{"formula": "La2MoO6", "sg": "P-6", "case": "spin-unpolarized", "xc": "DFT-r2SCAN", "density [g/cm³]": 5.82, "cohesive energy [eV/atom]": 6.35}
{"formula": "NiP", "sg": "Cmc21", "case": "(100) surface, no spin", "xc": "DFT-r2SCAN", "surface energy [J/m2]": 0.94}
{"formula": "Bi2(SO4)3", "sg": "C2/c", "xc": "DFT-HSE06", "computed least direct gap [eV]": 6.05}
{"formula": "Hf2GeO2", "sg": "P63/mmc", "xc": "DFT-r2SCAN", "density [g/cm³]": 10.53, "energy above competing phases [meV/atom]": 223, "cohesive energy [eV/atom]": 6.79, "states at Fermi level [per eV per atom]": 0.19}
{"formula": "BaTa3Zn5", "sg": "P-3m1", "xc": "DFT-r2SCAN", "volume [Å³/atom]": 21.9}
{"formula": "Tl2Ba2GeSe5", "sg": "I4/m", "xc": "DFT-r2SCAN", "computed band gap [eV]": 0.81}
{"formula": "Sc3BSe6", "sg": "P-1", "xc": "r2SCAN+rVV10", "computed least direct gap [eV]": 1.51}
{"formula": "WN2", "sg": "Fd-3m", "xc": "DFT-r2SCAN", "magnetic moment [μB/atom]": 0.00}
{"formula": "LaPd6Si3", "sg": "P21/m", "xc": "DFT-r2SCAN", "formation energy [eV/atom]": -0.80}
{"formula": "NiGa2ZrN4", "sg": "Cm", "xc": "DFT-r2SCAN", "density [g/cm³]": 6.18, "energy above competing phases [meV/atom]": 108, "cohesive energy [eV/atom]": 5.14, "states at Fermi level [per eV per atom]": 0.05}
{"formula": "Fe2TaSi", "sg": "Fm-3m", "xc": "r2SCAN+rVV10", "volume [Å³/atom]": 12.3}
{"formula": "Sc2W", "sg": "I4/mcm", "xc": "DFT-r2SCAN", "volume [Å³/atom]": 21.5}
{"formula": "CuZnO2", "sg": "Cmmm", "xc": "r2SCAN+U", "formation energy [eV/atom]": -1.16}
{"formula": "NaSbSe2", "sg": "C2/c", "xc": "r2SCAN+rVV10", "magnetic moment [μB/atom]": 0.00}
{"formula": "Si2Se3", "sg": "R-3", "xc": "r2SCAN+rVV10", "formation energy [eV/atom]": -0.44}
{"formula": "Zn3O2Se", "sg": "P21", "case": "no spin", "xc": "r2SCAN+rVV10", "computed band gap [eV]": 1.20}
{"formula": "Sn3SiO5", "sg": "C2", "xc": "PET-MAD, harmonic, on a structure that the potential relaxed and DFT didn't", "lowest optical phonon at Γ (negative if imaginary) by a learned potential [cm⁻¹]": 9, "highest phonon at Γ without the LO shift by a learned potential [cm⁻¹]": 1156, "lowest phonon among the waves that double the cell (negative if imaginary) by a learned potential [cm⁻¹]": 4, "most imaginary phonon (negative, or 0 if there is none) by a learned potential [cm⁻¹]": 0, "top of the phonon spectrum by a learned potential [cm⁻¹]": 1184, "mean phonon frequency by a learned potential [cm⁻¹]": 342}
{"formula": "K2SiF6", "sg": "Fm-3m", "xc": "r2SCAN+rVV10", "bulk modulus [GPa]": 29}
{"formula": "CuPt2ScO6", "sg": "P-1", "xc": "DFT-r2SCAN", "volume [Å³/atom]": 11.2}
{"formula": "Mn2Fe2GaGe", "sg": "P3m1", "case": "(01-12) face", "xc": "DFT-r2SCAN", "surface energy [J/m2]": 1.51}
{"formula": "CoScVS4", "sg": "Imma", "xc": "r2SCAN+rVV10", "largest atomic moment [μB]": 2.31, "magnetisation [T]": 0.09, "size of the spin polarisation at Fermi level [%]": 100, "lead of parallel spins over the best other order [meV per magnetic atom]": -86}
{"formula": "Pb3(PO4)2", "sg": "C2/c", "xc": "r2SCANh", "volume [Å³/atom]": 15.7, "lab value": "volume 13.94 Å³/atom (298 K, diffraction)"}
{"formula": "K2Ag4S3", "sg": "C2/m", "xc": "r2SCAN+rVV10", "magnetic moment [μB/atom]": 0.00}
{"formula": "TaNb2C3", "sg": "P63/mmc", "case": "spin-unpolarized", "xc": "DFT-r2SCAN", "volume [Å³/atom]": 11.2}
{"formula": "LiMgSc5V2N8", "sg": "P31m", "case": "spin-unpolarized", "xc": "DFT-r2SCAN", "density [g/cm³]": 4.41, "cohesive energy [eV/atom]": 5.82}
{"formula": "chalcopyrite-type ZnSnP2", "xc": "DFT-r2SCAN", "bulk modulus [GPa]": 74, "lab value": "bulk modulus 69.4 GPa (chalcopyrite, 298 K)"}
{"formula": "Li3ScP2", "sg": "P-3m1", "xc": "DFT-r2SCAN", "density [g/cm³]": 2.41, "energy above competing phases [meV/atom]": 30}
{"formula": "CaMoN3", "sg": "C2/m", "xc": "DFT-HSE06", "computed band gap [eV]": 1.75}
{"formula": "LiInSe2", "sg": "Pna21", "xc": "the Wannier-Mott model (on r2SCAN's masses and permittivity)", "remark": "by the Wannier-Mott model", "computed binding energy of the exciton that the optical gap counts [eV]": 0.09}
{"formula": "Ti5Mn4SnH4", "sg": "Cmmm", "xc": "DFT-r2SCAN", "largest atomic moment [μB]": 3.40, "magnetisation [T]": 0.55, "size of the spin polarisation at Fermi level [%]": 9}
{"formula": "tetragonal BaMoO4", "xc": "DFT-HSE06", "computed least direct gap [eV]": 5.59, "lab value": "optical gap 4.47 eV (scheelite, powder, ball-milled 30 min at 850 rpm, crystallite size 27 nm, UV-Vis absorption)"}
{"formula": "Nb2MoO6", "sg": "P2/c", "xc": "DFT-r2SCAN", "formation energy [eV/atom]": -2.57}